DFT results

| Crystal | Symmetry | Case | Theory | Remark | Maximum zone-center phonon frequency (no LO-TO splitting) [1/cm] | measured |
|---|---|---|---|---|---|---|
| CoLa2MnSi6 | No. 38 | - | PBEsol | without LO-TO splitting | 401 | - |
| As5BGa3In | No. 160 | - | PBEsol | without LO-TO splitting | 611 | - |
| AcKPb2Se4 | No. 139 | - | SevenNet-l3i5 (machine-learned potential) | without LO-TO splitting | 170 | - |
| C3SSe2Y6 | No. 12 | P = 1.5 GPa | HSE06 | without LO-TO splitting | 473 | - |
| GaMgRu | No. 47 | - | LDA | without LO-TO splitting | 337 | - |
| In4Se3S | R3m | -1% uniaxial strain along [11-20] | HSE06+D3(BJ) | without LO-TO splitting | 280 | - |
| Cd7MgSSe7 | No. 156 | (0001) biaxial strain, ε = -0.5% | PET-OMAD-S+D3(BJ) (machine-learned potential) | without LO-TO splitting | 310 | - |
| As2BiH3Sr3Zn3 | No. 146 | - | r2SCAN | without LO-TO splitting | 1263 | - |
| Sr3InO | Pm-3m | +2% biaxial strain in the (001) plane, other dimensions held | SevenNet-l3i5 (machine-learned potential) | without LO-TO splitting | 226 | - |
| AgF6V | No. 12 | - | PBEsol | without LO-TO splitting | 621 | - |
| cobalt sulfoantimonide | No. 31 | at the lattice parameters of CoAsS | PET-OMat-S (machine-learned potential) | without LO-TO splitting | 439 | - |
| AuCr3Ir2Zr6 | No. 65 | - | r2SCAN | without LO-TO splitting | 225 | - |
| Mg4Sc4ZnNi | Cmmm | - | PBEsol | without LO-TO splitting | 255 | - |
| Ta2W3Mn | R-3m | on the lattice of Ta2V3Mn | HSE06 | without LO-TO splitting | 395 | - |
| Al2As3Ga2Sb | No. 25 | (001) biaxial strain, ε = +0.75% | GFN1-xTB (tight binding) | without LO-TO splitting | 352 | - |
| VPbO2 | R-3m | +2% uniaxial strain along [11-20] | PBEsol | without LO-TO splitting | 487 | - |
| orthorhombic perovskite potassium metaniobate | - | under biaxial strain of +2.4% in the (001) plane, other dimensions fixed | r2SCAN | without LO-TO splitting | 599 | unstrained KNbO3 (orthorhombic perovskite, Amm2): highest zone-centre phonon 602 cm⁻¹ (ceramic, 300 K, Raman scattering) |
| rhombohedral graphite (carbon) | - | - | r2SCAN+rVV10 | without LO-TO splitting | 1594 | C (diamond, Fd-3m): highest zone-centre phonon 1332 cm⁻¹ (single crystal, Raman) |
| Mn2GaGe | Fm-3m | - | HSE06 | without LO-TO splitting | 156 | - |
| Fe2Ni3Pd | No. 123 | - | r2SCAN | without LO-TO splitting | 293 | - |
| Cs2F5OTa | No. 107 | - | r2SCAN | without LO-TO splitting | 882 | - |
| AgC4InN4 | No. 215 | - | vdW-DF3-opt2 | without LO-TO splitting | 2245 | - |
| GeHfO8Si2 | No. 35 | P = 3 GPa | r2SCAN | without LO-TO splitting | 923 | - |
| ordered AlP0.8Sb0.2 | No. 44 | - | GFN1-xTB (tight binding) | without LO-TO splitting | 431 | - |